La4N2SSe2 [C2/m] | PET-OMat-S (machine-learned potential) | bulk modulus 52 GPa
LiMgWPd9 [I4/mmm] | r²SCAN+SOC | volume 14.9 Å³ per atom
La4Y4SnGe3O2 [Amm2] | SevenNet-0 (machine-learned potential) | energy of formation -1.48 eV per atom
NbWAl6 [C2/m], neutral Al vacancy (next to 8 Al, 2 Nb and 2 W), 24 atoms per supercell | DFT-r2SCAN | density of states within about 0.4 eV of the Fermi level 0.166 states/eV per atom
SrYAgSe3 [C2/m], neutral Se on the Ag site, 36 atoms per supercell | DFT (LDA) | calculated widest gap near the Fermi level 0.686 eV | calculated gap between filled and empty levels 0.000 eV
Be4FeRu3Si4 [Imm2] | DFT-HSE06 | calculated band gap 0.82 eV
H2CuSe2O6 [P21/c] | DFT-r2SCAN (remark: not the ground state) | largest spin moment on one atom 0.701 μB
Li2SnO3 [Cmc21], (100) facet, 15.1 Å slab | optB88-vdW | ionization potential 6.45 eV
TaNbVN3 [P3m1] | HSE12s | density of states within about 0.4 eV of the Fermi level 0.055 states/eV per atom
Ta2Si [I4/mcm] | optB88-vdW | density of states within about 0.4 eV of the Fermi level 0.599 states/eV per atom
SnSe [I4/m] | DFT-r2SCAN | calculated band gap 1.34 eV [measured: SnSe (Pnma): band gap 0.88 eV (polycrystal, 95% dense, UV-Vis-NIR reflectance)]
Pd4Cu5 [I4/mmm] | BEEF-vdW | density of states within about 0.2 eV of the Fermi level 0.500 states/eV per atom
Hf2SnSe6 [C2/m] | rVV10 | energy of formation -0.92 eV per atom
HfPt6Ga [P4/mmm], neutral Hf vacancy, 32-atom cell, from the pure elements | DFT-r2SCAN | defect formation energy 5.45 eV
TiRh3 [Pm-3m] | vdW-DF-C09 | density of states within about 0.4 eV of the Fermi level 0.919 states/eV per atom
Ba2LaRuO6 [P-1], substitutional Hf on the La site, 1 of 4 replaced | r²SCAN+D3(BJ) (remark: not the ground state; doubtful: it includes the strain energy of another functional's geometry) | substitution energy -1.29 eV
K2Rh2SeS3 [Cm] | PET-OMat-S (machine-learned potential) | energy of formation -0.75 eV per atom
Fe3B4 [Immm], (010) facet, 5.9 Å slab | PBEsol+DMFT | largest lasting moment of a d shell in the paramagnet 1.295 μB | largest instantaneous moment of a d shell 2.008 μB
MoCo2Al [P4/mmm], (110) facet, 3.8 Å slab | DFT-HSE06 | calculated band gap 0.00 eV
In2Al2NP3 [P3m1], (11-20) facet, 9.6 Å slab | DFT-HSE06 | calculated smallest direct gap 1.565 eV
Sc2RhGeSi [C2/m] | DFT-HSE06 | density of states within about 0.4 eV of the Fermi level 0.403 states/eV per atom
Sn2TeSe6 [C2/m] | TASK | calculated smallest direct gap 1.391 eV
ScCoBN [P4/nmm], (100) facet, 8.2 Å slab | DFT-r2SCAN | density of states within about 0.2 eV of the Fermi level 0.353 states/eV per atom
Y6CuSe3S2 [C2/m], (010) facet, 11.9 Å slab | DFT-HSE06 | work function 2.60 eV
InSbSeTe2, 2D form | DFT-HSE06 (remark: doubtful) | ionization potential 5.89 eV
RhCo4Ga5 [P4/mmm], (110) facet, 4.1 Å slab | HISS | net moment 0.72 μB per atom
InGa5N6 [C2], (100) facet, 14.6 Å slab | TASK | electron affinity 3.61 eV
NbVO5 [Pnma], Ir substituting for V, 1 in 4 | DFT-r2SCAN | lattice constant a 11.71 Å | lattice constant b 5.562 Å | lattice constant c 7.068 Å | mean distance from the doped site to its 4 nearest neighbours 1.827 Å | change in volume per atom -0.425 %
In2PAs [Pmn21], (110) surface, 8.2 Å film | DFT-HSE06 | electron affinity 3.87 eV
GaSiO3 [P-31m], (11-20) surface, 7.0 Å film | PET-OMAD-S (machine-learned potential) | surface energy 1.18 J/m²
MgAs2O6 [P-31m], (11-20) surface, 7.2 Å film | DFT-HSE06 | calculated smallest direct gap 3.889 eV
MnFe2Ni [P3m1], (11-20) facet, 4.9 Å slab | MACE-MPA-0 (machine-learned potential) | surface energy 2.40 J/m²